First-principles data

At the PBEsol level, Ca1 O1 Ru2 S5 [Cm, #8] ([100] axis strained uniaxially by +1%) shows a volume per atom of 16.1 Å3/atom.
At the MS-PBEl level, manganese disulfide [P6₃mc, #186] (up-down-up-down spin configuration) shows a maximum atom-resolved spin moment of 2.961 μ_B and an E − E(FM start) of 0.367 meV per Mn atom. When MnS2 (pyrite, Pa-3) is measured, the ordered moment is 5 μB (for Mn).
At the r2SCAN level, Cu2 Gd2 In1 [P4/mbm, #127] (remark: doubtful) shows a spin polarisation near the Fermi level of 14.00 %.
At the PET-MAD-S 1.6+D3(BJ) (machine-learned potential) level, Al1 O4 W1 [C2/m, #12] (under biaxial strain of +3% in the (100) plane) shows a volume per atom of 10.1 Å3/atom. As measured, unstrained Al1 O4 W1 (C2/m) has a volume of 9.78 Å³/atom (diffraction).